With PBE, we obtain for Ca3BAsO3 [P63/mmc] a mass density of 3.058 g/cm³, a mean nearest-neighbour (NN) spacing of 1.979 Å, a lattice parameter a of 5.114 Å, a lattice parameter c of 12.18 Å and a mean distance between the Ca site and its first-shell neighbors of 2.459 Å. With PBEsol, we obtain for AlCoRuTa [Pmmm] a N(E) within ~0.2 eV of E_F of 0.649 states/eV per atom, a Fermi velocity averaged over the Fermi surface of 3.178 10⁵ m/s, a spin polarization ratio near the Fermi energy of 35.62 % and a max. atomic spin moment m_s of 0.585 Bohr magnetons. With PBEsol, we obtain for Cd2HgTe4Zn [P3m1] (P3m1 configuration, 40% heteroatomic pairs) an energy relative to the P3m1 ordering with 20% unlike pairs of 0.854 meV atom⁻¹. With SevenNet-0+D3(BJ) (machine-learned potential), we obtain for ordered Ta0.5Nb0.5P [Imm2] (remark: without LO-TO splitting) an ω_max(Γ) of 340 cm-1. With GFN1-xTB (tight binding), we obtain for WMo2S4Se2 [P3m1] (+0.75% uniaxial strain along [1-100]) (remark: doubtful: it relaxed to a cell whose proportions differ from the given one's by over 8%) an effective mass of electrons of 0.83 m0. With PBEsol, we obtain for N3Sc2Y [P-3m1] a formation energy from the elements of -1.98 eV/atom. Calculations on In4SbAs3 [P3m1] (+1.6% biaxial strain in the (0001) plane, other dimensions held) with PBEsol0 yield a calculated bandgap energy of 0.67 eV. Measurements on ZnSe (F-43m) find a volume of 22.55 Å³/atom (diffraction). With SevenNet-l3i5 (machine-learned potential), we obtain for ZnSe [P3m1] a V/N of 23.7 A^3/atom.